Calculated properties

Calculations on the neutral indium vacancy (V(In)) (site 2 of 3) in In₃AlN₄ (Pm) (32 atoms/cell) with r2SCAN+rVV10 yield a net spin moment of the cell of 3 μB and a largest spin moment on one atom of 0.517 μB.
Calculations on TiHfCN(11-20) surface (R3m) (6.3 Å thin film) with PBEsol yield a surface energy of 3.4 J/m².
Calculations on monoclinic AlNbO₄ (C2/m) with PBE yield a volume of 12 Å³ per atom.
Calculations on a 2D slab of Hf₂ZrS₆ (C2/m) (layer count 1) with r2SCAN yield an electron affinity of 5.2 eV.
With PBEsol, we obtain for HfTiO₄(001) surface (C2/m) (7.2 Å thin film) an electron affinity of 3.3 eV.
With PBEsol, we obtain for CaMnBi₂ (P4/nmm) (remark: not the ground state) a density of states within about 0.2 eV of the Fermi level of 0.641 states/eV per atom, a spin polarisation near the Fermi level of -10.58 % and a largest spin moment on one atom of 3.548 μB. As measured, it has an ordered moment of 3.68 μB (single crystal, for Mn, 50 K, single-crystal neutron diffraction).
With PBEsol, we obtain for CoCu(11-20) surface (P-6m2) (4.9 Å thin film) (remark: doubtful) a spin polarisation near the Fermi level of -66.63 %.
Calculations on GdNiSi(100) surface (P4/nmm) (8.0 Å thin film) with PBEsol (remark: doubtful) yield a density of states within about 0.2 eV of the Fermi level of 0.944 states/eV per atom and a spin polarisation near the Fermi level of 2.73 %.
Calculations on NiCuAl₂(100) surface (Imm2) (8.2 Å thin film) with PBE (remark: doubtful) yield a density of states within about 0.2 eV of the Fermi level of 0.393 states/eV per atom.
With PBE+D3(BJ), we obtain for a 2D slab of PtSSe (P2₁/m) (layer count 1) a mean distance to the nearest neighbour of 2.432 Å, a height between the outermost atoms of 2.671 Å, a lattice constant a of 3.617 Å and a lattice constant b of 6.270 Å.
With LAK, we obtain for neutral nitrogen on the carbon site (N(C)) in Nb₃MoCN₂ (I4mm) (35-atom supercell, referenced to the pure elements) (remark: doubtful: it includes the strain energy of another functional's geometry) a formation energy of -1.4 eV.
Calculations on a film, in (110) orientation, of NiPt (~8 Å thick ({100} of the parent cubic lattice), outermost Pt replaced by Au) with PBE yield a work function of 5.1 eV.
With LDA, we obtain for the (100) surface of β-Ga2O3 (C2/m) (6.1 Å film) (remark: doubtful: it includes the strain energy of another functional's geometry) a surface energy of 0.8 J/m².
Calculations on Na₃PS₄(001) surface (I-43m) (17.3 Å thin film) with PBE yield an ionization energy of 5.7 eV.
With PBE, we obtain for the (110) surface of PtNiGeSi (P4mm) (7.1 Å film) (remark: doubtful: it includes the strain energy of another functional's geometry) a surface energy of 0.6 J/m².
With HSE06@PBE, we obtain for a 2D slab of BiSbSe₂Te (R3m) (thickness of 2 layers) an ionization energy of 5.5 eV.